Calculated properties

HSE06@PBE gives LiBaGaP<sub>2</sub> in I-4m2 a computed minimum direct band gap of 1.161 eV.
PBE0@PBE predicts that WMo<sub>2</sub>S<sub>6</sub> in Cm (-1.5% biaxial strain in the (001) plane) has a computed minimum direct band gap of 2.532 eV.
r²SCAN+rVV10 gives α-TiNBr a computed minimum direct band gap of 0.924 eV.
PBE gives Sr<sub>2</sub>TiSnO<sub>6</sub> in Fm-3m (at 6 GPa) a computed minimum direct band gap of 3.207 eV.
PBE predicts that ordered PbHf<sub>0.5</sub>Ti<sub>0.5</sub>O<sub>3</sub> in Pmm2 has a computed minimum direct band gap of 2.330 eV.
GW (G0W0@PBE) predicts that ordered GeS<sub>0.25</sub>Se<sub>0.5</sub>Te<sub>0.25</sub> in Pm has a computed minimum direct band gap of 0.912 eV.
HSE06 gives B1 CaTe a computed minimum direct band gap of 3.625 eV.
HSE06@PBE predicts that orthorhombic Cs3KRb2Cl3Br3 in Cmm2, No. 35 (+2.4% biaxial strain parallel to (010)) has a computed minimum direct band gap of 5.246 eV.
PBE0 predicts that SnO in Pmn2<sub>1</sub> has a computed minimum direct band gap of 3.463 eV. When SnO (P4/nmm) is measured, the smallest direct gap is 2.5 eV.
PBE+D3(BJ) predicts that trigonal Se in P3<sub>2</sub>21 (remark: doubtful: it relaxed to a cell whose proportions differ from the given one's by over 8%) has a computed minimum direct band gap of 0.505 eV. As measured, it has a smallest direct gap of 1.95 eV (at an unstated temperature).
PBE0 predicts that BaPbSn2O6 in Amm2 has a computed minimum direct band gap of 3.321 eV.
GW (G0W0@PBEsol) gives NbFeSb half-Heusler (+1.5% uniaxial strain along [001]) a computed minimum direct band gap of 0.862 eV.
HSE06@PBE gives ordered InSe<sub>0.5</sub>S<sub>0.5</sub> in Pmn2<sub>1</sub> (at 2 GPa) a computed minimum direct band gap of 1.958 eV.
HSE06@PBE gives Bi<sub>2</sub>STe<sub>2</sub> in R3m (at 4.5 GPa) a computed minimum direct band gap of 0.790 eV. Experimentally, Bi2STe2 (R-3m) at ambient pressure has a band gap of 0.22 eV (polycrystal, from the Seebeck coefficient against temperature).
r2SCAN gives Cu2In2S3Se in C2 (-1% biaxial strain in the (001) plane) a computed minimum direct band gap of 0.296 eV. In the lab, CuInS1.5Se0.5 (alloy, I-42d) shows a band gap of 1.3 eV (film, spray pyrolysis).
HSE06@PBE gives delafossite LuAgO<sub>2</sub> (+1.5% uniaxial strain along [11-20]) a computed minimum direct band gap of 4.473 eV.
PBE0@PBE predicts that Cs<sub>3</sub>BrI<sub>2</sub> in C2/m has a computed minimum direct band gap of 5.789 eV.
PBEsol+U predicts that TiWO<sub>5</sub> in I4mm (on the lattice of SnWO5) has a computed minimum direct band gap of 0.746 eV.
LDA gives 2H-WSSe a computed minimum direct band gap of 1.766 eV. When WSSe (alloy, P63/mmc) is measured, the optical gap is 1.77 eV (1 layer, micro-photoluminescence peak).
HSE06@PBE predicts that AlYIn<sub>2</sub>O<sub>6</sub> in P3m1 (at 9 GPa) has a computed minimum direct band gap of 3.588 eV.
PBEsol gives PbCaSn2O6 in P4/mmm a computed minimum direct band gap of 2.062 eV.
MS2 gives KSnAs in P6<sub>3</sub>mc a computed minimum direct band gap of 0.791 eV.
HSE06@PBE gives 3C-SiC (+4.5% shear strain between [001] and [110]) a computed minimum direct band gap of 5.400 eV. Experiment gives unstrained SiC (cubic, F-43m) a smallest direct gap of 6.0 eV (300 K).
HSE06 gives zinc-blende InSb in F-43m (-1.5% biaxial strain in the (001) plane) (remark: doubtful: the result may owe much to the strain of another method's geometry) a computed minimum direct band gap of 0.156 eV. Measurements on unstrained InSb (zincblende, F-43m) find a band gap of 0.17 eV (300 K).